Calculations on SrBaPb2S6 (space group I-42m) with revTPSS yield a calculated band gap of 0.00 eV. With PBE, we obtain for TaCo2 (space group Fd-3m) a density of states within about 0.2 eV of the Fermi level of 1.379 states/eV per atom, a spin polarisation near the Fermi level of -19.24 % and a largest spin moment on one atom of 0.320 μB. Calculations on wurtzite ZnTe with LDA yield a volume of 27.3 Å³ per atom. Experiment gives it a volume of 27.59 Å³/atom (diffraction). With LDA, we obtain for ordered Na0.25Li0.75H (space group Pmmm, orthorhombic) (biaxially strained by -1.5% in the (100) plane) a hole mass (harmonic mean over directions) of 0.605 m_e. Calculations on L21 Ni2MnSn with AM05 yield a volume of 13.4 Å³ per atom. When Ni2MnSn (Fm-3m) is measured, the volume is 13.91 Å³/atom (diffraction). With PBEsol, we obtain for VMoN2 (vanadium molybdenum nitride) (space group P4/mmm, tetragonal) a magnetic moment of 0.09 μB per atom. With PBEsol, we obtain for VSi4C5 (space group Imm2) (on the lattice of NbSi4C5) a magnetic moment of 0.10 μB per atom. Calculations on KNiPS4 (space group P4_2/mnm, tetragonal) (+3% biaxial strain parallel to (001), zero out-of-plane strain) with PET-OMat-S (machine-learned potential) yield an energy relative to the unstrained cell of 9.567 meV/atom and a mean in-plane stress, positive in tension of 1.724 GPa. Calculations on Fe3Pt2Co3 intermetallic (space group P-4m2, tetragonal) (biaxially strained by -1% in the (001) plane) with PBEsol yield a density of states within about 0.2 eV of the Fermi level of 0.974 states/eV per atom, a spin polarisation near the Fermi level of -55.70 % and a largest spin moment on one atom of 2.695 μB. Calculations on GeSi3C3Sn (space group R3m, rhombohedral) ([1-100] axis strained uniaxially by +0.5%) with optB88-vdW yield a density of states within about 0.2 eV of the Fermi level of 0.129 states/eV per atom. Calculations on AgAl3 (space group C2/m) (-0.8% biaxial strain in the (001) plane) with LDA (remark: doubtful: the k-mesh, or the interpolation on it, may be too coarse) yield a density of states within about 0.2 eV of the Fermi level of 0.322 states/eV per atom. With PBE, we obtain for Cs2YAgF6 (cesium yttrium silver fluoride) (space group Fm-3m, cubic) (remark: without LO-TO splitting) a highest zone-center phonon of 464 cm⁻¹. Calculations on Co2Ni2SiGe3 (space group Pm) (-3% uniaxial strain along [010], other dimensions held) with MACE-MPA-0 (machine-learned potential) yield an energy relative to the unstrained cell of 6.343 meV/atom and a uniaxial stress, positive in tension of -5.368 GPa. Calculations on AgCu2AuSn2 intermetallic (space group I4mm, tetragonal) (at 3 GPa) with PBEsol yield a change in volume of -2.849 %. Calculations on Ti2TaMoSe8 (space group Pmm2) with r2SCAN+rVV10 yield a density of states within about 0.4 eV of the Fermi level of 0.450 states/eV per atom. Calculations on Li2TaOsO6 (space group R3) with PBE yield a density of states within about 0.2 eV of the Fermi level of 0.269 states/eV per atom, a spin polarisation near the Fermi level of 33.21 % and a largest spin moment on one atom of 1.805 μB.